Calculated properties

Ti2Cd [Fmmm]
functional: PBEsol
density of states within about 0.4 eV of the Fermi level: 0.768 states/eV per atom

AgIn₂AsS₂ [I-4m2]
functional: rMGGAC
hole mass (harmonic mean over directions): 0.338 m_e

Heusler HfNi2Al [Fm-3m]
functional: HSE06
calculated band gap: 0.00 eV
observed: band gap = 0 eV (a metal, no gap)

ZrIr₂Zn [P4/mmm]
functional: LDA
density of states within about 0.2 eV of the Fermi level: 0.216 states/eV per atom
mean Fermi velocity: 5.877 10⁵ m/s

NbRh [Pm-3m]
functional: PBEsol
formation energy: -0.17 eV/atom

Ti₂CuAl [P4/mmm]
functional: r²SCAN
lattice constant a: 3.848 Å
lattice constant c: 4.038 Å
density: 5.173 g/cm³
mean distance to the nearest neighbour: 2.721 Å

TiTa₄Mo [C2/m], +1.5% axial strain in the [100] direction
functional: PBEsol
lowest optical phonon at the zone centre (negative if imaginary): 101.3 cm⁻¹

TlInCd₂F₄Cl₂ [I4mm]
functional: HSEsol
calculated band gap: 2.32 eV

Cd₂Zn₂S₃Se [Cmm2]
functional: r²SCAN
lattice constant a: 7.979 Å
lattice constant b: 8.033 Å
lattice constant c: 5.769 Å
density: 4.767 g/cm³
mean distance to the nearest neighbour: 2.415 Å
shortest distance from Zn to its first shell of neighbours: 2.355 Å

Ta₆Cr₂FeCo₃ [Immm]
functional: PBEsol
longitudinal speed of sound in a polycrystal: 4.944 km/s
transverse speed of sound in a polycrystal: 2.381 km/s
elastic Debye temperature: 330.2 K

HfZrRh₂As₂ [P-4m2]
functional: r²SCAN
volume: 18.5 Å³/atom

InGa3Te2S2 [P3m1]
functional: HSE06+D3(BJ)
calculated band gap: 0.69 eV

CaMn₂P₂ [I4/mmm]
functional: LDA
density of states within about 0.4 eV of the Fermi level: 0.873 states/eV per atom
spin polarisation near the Fermi level: -22.37 %
largest spin moment on one atom: 0.826 μB
observed: CaMn2P2 (P-3m1): ordered moment = 4.2 μB (single crystal, for Mn, 6 K, single-crystal neutron diffraction)

V₅Ru [Cmmm]
functional: PBEsol
lowest optical phonon at the zone centre (negative if imaginary): 214.2 cm⁻¹

Sc2Se2Te [Immm]
functional: LAK
calculated band gap: 1.34 eV

MgZrCo [Cmcm], at 9 GPa
functional: PBEsol
density of states within about 0.2 eV of the Fermi level: 0.691 states/eV per atom